When AlB2GaInN5 (Cm) (-1.6% biaxial strain parallel to (001)) is calculated with HSE06, the calculated bandgap is 3.21 eV.
When Li2O (lithia) (P42/mnm) (-3.6% biaxial strain parallel to (110)) is calculated with r2SCAN, the calculated bandgap is 4.03 eV. In the lab, unstrained Li2O (Fm-3m) shows a band gap of 8.0 eV.
When As3MoTaW (R3) is calculated with HSE06, the calculated bandgap is 0.00 eV.
We ran LDA on NaPTe2Zr2 (R-3m) and found that its calculated bandgap is 0.00 eV.